Simulation summary

crystal	symmetry	case	method	result	expt.
Na3Cr3GeO8	P2/m	-	PBEsol	cell parameter a 5.014 angstrom; lattice constant b 5.895 angstrom; unit cell dimension c 5.712 angstrom	-
CuPt-ordered In2PAs	-	-	PBEsol	cell parameter a 4.228 angstrom; unit cell dimension c 20.74 angstrom; density 5.206 g cm⁻³; average nearest-neighbor distance 2.570 angstrom; mean P–neighbor distance (4 nearest neighbors) 2.566 angstrom	-
Mg2Cd3Te5	Cm	gallium-on-cadmium substitution (Ga_Cd) (site 2 of 3), substitution level 1/9	PBEsol	cell parameter a 7.947 angstrom; lattice constant b 4.587 angstrom; unit cell dimension c 18.78 angstrom; average bond length at the dopant site (4 nearest neighbors) 2.762 angstrom; per-atom volume change ΔV/V0 0.017 %	-
tetragonal perovskite PbTiO3	-	-	PBEsol	cell parameter a 3.876 angstrom; unit cell dimension c 4.186 angstrom	a = 3.904, c = 4.152 Å (tetragonal perovskite, 300 K)
Hf2Mo2C3	R3m	iron-on-molybdenum substitution (Fe_Mo) (3-fold site), substitution level 1/8	PBEsol	cell parameter a 3.119 angstrom; unit cell dimension c 30.09 angstrom; average bond length at the dopant site (3 nearest neighbors) 1.980 angstrom; per-atom volume change ΔV/V0 -1.301 %	-
Al2B12CN13	P1	far configuration	rVV10	cell parameter a 8.500 angstrom; lattice constant b 8.593 angstrom; unit cell dimension c 8.602 angstrom; shortest C···C pair distance d_min 3.862 angstrom	-
MgCl2	P4_2/mnm	-1% biaxial strain in the (001) plane	PBE	cell parameter a 5.954 angstrom; unit cell dimension c 3.761 angstrom	-
LaRuSi	P4/nmm	antimony-on-silicon substitution (Sb_Si), substitution level 1/8	r²SCAN	cell parameter a 4.276 angstrom; unit cell dimension c 7.225 angstrom; average bond length at the dopant site (4 nearest neighbors) 2.667 angstrom; per-atom volume change ΔV/V0 1.922 %	-
TiSn2S6	C2/m	-	PBE+D3(BJ)	cell parameter a 18.78 angstrom; lattice constant b 3.570 angstrom; unit cell dimension c 5.693 angstrom; density 4.158 g cm⁻³; average nearest-neighbor distance 2.500 angstrom; lattice angle β of the conventional cell 91.09 degrees	-
RuCoNi	P3m1	-	PBE	cell parameter a 2.591 angstrom; unit cell dimension c 6.215 angstrom	-
NaI	I4/mmm	mercury-on-sodium substitution (Hg_Na), biaxial ε∥ = -1.2% on (001), doping level 1/16	PBEsol	cell parameter a 4.466 angstrom; unit cell dimension c 6.450 angstrom; average bond length at the dopant site (6 nearest neighbors) 3.215 angstrom; per-atom volume change ΔV/V0 0.209 %	-
Ga2AlPAs2	Imm2	-	PBE	cell parameter a 4.008 angstrom; lattice constant b 4.010 angstrom; unit cell dimension c 16.95 angstrom; density 4.234 g cm⁻³; average nearest-neighbor distance 2.441 angstrom; min. internuclear distance 2.405 angstrom	-
Y2BNBr2	-	phosphorus-on-nitrogen substitution (P_N) in a sheet, substitution level 1/4	PBE	cell parameter a 3.877 angstrom; lattice constant b 6.925 angstrom; geometric thickness (center to center of the outermost atoms) 7.089 angstrom; ⟨dNN⟩ at the dopant site 1.879 angstrom	-
InGaO3	R32	-	PBEsol	cell parameter a 5.284 angstrom; unit cell dimension c 13.91 angstrom	-
HfTaTi2O8	C2/m	-	r²SCAN	cell parameter a 9.418 angstrom; lattice constant b 6.171 angstrom; unit cell dimension c 4.703 angstrom; density 7.086 g cm⁻³; average nearest-neighbor distance 1.994 angstrom; lattice angle β of the conventional cell 90.64 degrees	-
zinc-blende InN	-	sulfur-on-nitrogen substitution (S_N), 12.5% S-doped	PBE	cell parameter a 5.178 angstrom; average bond length at the dopant site (4 nearest neighbors) 2.493 angstrom; per-atom volume change ΔV/V0 7.676 %	-
Ta2VC3	Immm	-	PBEsol	cell parameter a 3.081 angstrom; lattice constant b 4.364 angstrom; unit cell dimension c 9.227 angstrom; density 12.02 g cm⁻³; average nearest-neighbor distance 2.156 angstrom; min. internuclear distance 2.144 angstrom	-
CrFeO3	R32	-	PBEsol	cell parameter a 4.933 angstrom; unit cell dimension c 13.49 angstrom	-
PtFeCo3Ni3	P4mm	copper-on-cobalt substitution (Cu_Co) (next to 4 Co, 4 Fe and 4 Ni), 16.7% Cu doping, -1.5% biaxial strain in the (001) plane	PBE	cell parameter a 3.540 angstrom; unit cell dimension c 7.376 angstrom; average bond length at the dopant site (12 nearest neighbors) 2.521 angstrom; per-atom volume change ΔV/V0 0.175 %	-
Hf2WTiO8	Cmmm	-	LDA	cell parameter a 6.638 angstrom; lattice constant b 6.729 angstrom; unit cell dimension c 6.131 angstrom	-
In2Bi	P6_3/mmc	-	PBE	cell parameter a 5.499 angstrom; unit cell dimension c 6.754 angstrom; density 8.236 g cm⁻³; average nearest-neighbor distance 3.242 angstrom; min. internuclear distance 3.175 angstrom	a = 5.496, c = 6.579 Å (C7)
PtF4	Fdd2	-	PBE	cell parameter a 9.481 angstrom; lattice constant b 9.595 angstrom; unit cell dimension c 6.041 angstrom; density 6.553 g cm⁻³; average nearest-neighbor distance 1.927 angstrom; min. internuclear distance 1.884 angstrom	a = 9.284, b = 9.59, c = 5.712 Å (293 K, diffraction, on the paper's own axes), density 7.08 g/cm³
InGa5N6	P3m1	carbon-on-nitrogen substitution (C_N) (site 1 of 6), substitution level 1/18	PBE	cell parameter a 3.276 angstrom; unit cell dimension c 16.17 angstrom; average bond length at the dopant site (4 nearest neighbors) 1.989 angstrom; per-atom volume change ΔV/V0 0.620 %	-
eta2-AlCu	-	tin-on-aluminum substitution (Sn_Al) (next to 6 Al and 6 Cu), 6.67% Sn-doped	r²SCAN	cell parameter a 12.10 angstrom; lattice constant b 4.085 angstrom; unit cell dimension c 6.917 angstrom; average bond length at the dopant site (12 nearest neighbors) 2.776 angstrom; per-atom volume change ΔV/V0 2.198 %	-